Computed values

We ran SCAN on Al2InSc2N5 (space group R-3m, #166) (-3.6% biaxial strain in the (0001) plane) and found that its calculated minimum direct band gap is 1.752 eV. We ran sX-LDA on Mg3ZnO4 (space group R-3m) (+1.6% uniaxial strain along [1-100]) and found that its calculated minimum direct band gap is 5.088 eV. We ran DFT (r2SCAN) on Zn2MgSeTe2 (space group P3m1, #156) and found that its calculated minimum direct band gap is 1.068 eV. We ran r²SCAN0 on MgCd6S7 (space group R3m, #160) and found that its calculated minimum direct band gap is 3.264 eV. We ran GW (G₀W₀@HSE06) on SnMg3SrN4 (space group Cm, #8) (+2.25% biaxial strain in the (001) plane) and found that its calculated minimum direct band gap is 2.428 eV. When Zn4BeTe5 (space group R3m, #160) is calculated with PBE0+SOC, the calculated minimum direct band gap is 2.846 eV. When Sn3O4 (space group P21/c, #14) (+2% uniaxial strain along [001], other dimensions held) is calculated with DFT (r2SCAN), the calculated minimum direct band gap is 2.323 eV. When tetragonal PbBaO3 (+2% biaxial strain in the (100) plane, other dimensions held) is calculated with optB88-vdW (remark: doubtful: the gap is so narrow that the bands may be crossed or inverted), the calculated minimum direct band gap is 0.091 eV. We ran hybrid DFT (HSE06) on InGaAg2O4 (space group P-3m1, #164) and found that its calculated minimum direct band gap is 2.744 eV. We ran DD-r²SCANH on SnCdO3 (space group R3c, #161) and found that its calculated minimum direct band gap is 3.365 eV. In experiments on SnCdO3 (Pnma), the optical gap is 3.0 eV (at an unstated temperature). When VTaMgO2F8 (space group Cm, #8) is calculated with GW (G₀W₀@r²SCAN), the calculated minimum direct band gap is 6.457 eV. We ran HISS+SOC on CdPbSrO2ICl (space group Cm, #8) and found that its calculated minimum direct band gap is 4.023 eV. We ran DFT (r2SCAN) on AuSc2LiO2Te2 (space group P-4m2, #115) (remark: doubtful: the gap is so narrow that the bands may be crossed or inverted) and found that its calculated minimum direct band gap is 0.708 eV. We ran GW (G₀W₀@HSE06) on Ge5Si3 (space group P-43m) and found that its calculated minimum direct band gap is 1.146 eV. When ZrLiNaSe3 (space group C2/m, #12) (-0.8% biaxial strain in the (001) plane) is calculated with DD-RSH-CAM, the calculated minimum direct band gap is 2.421 eV. We ran TASK on AgLiSO4 (space group I-4, #82) and found that its calculated minimum direct band gap is 5.075 eV. We ran DFT (PBEsol) on In2Na2Se3Te (space group C2, #5) and found that its calculated minimum direct band gap is 1.351 eV. We ran WC+SOC on ZnBa2H6 (space group P-3m1, #164) and found that its calculated minimum direct band gap is 1.467 eV. We ran DFT (PBEsol) on HgCd2MgTe4 (space group P-42m, #111) (at 2 GPa) and found that its calculated minimum direct band gap is 0.743 eV. When ZnYCsSe3 (space group Cmcm, #63) is calculated with r²SCAN50, the calculated minimum direct band gap is 5.635 eV. As measured, it has a band gap of 2.29 eV (orthorhombic, single crystal, (001) face). When PbO (space group P213) (on the lattice of SnO) is calculated with hybrid DFT (HSE06), the calculated minimum direct band gap is 2.994 eV. As measured, unstrained PbO (P4/nmm) has a smallest direct gap of 2.84 eV (300 K, optical absorption). We ran DD-r²SCANH+SOC on BaLiBO3 (space group C2/m, #12) and found that its calculated minimum direct band gap is 7.587 eV. When Ba2IrH5 (space group I4mm) is calculated with hybrid DFT (HSE06), the calculated minimum direct band gap is 0.778 eV. We ran DD-RSH-CAM+SOC on CuLaOS (space group P4/nmm, #129) and found that its calculated minimum direct band gap is 3.694 eV. Experimentally, it has a band gap of 3.1 eV (ZrCuSiAs type).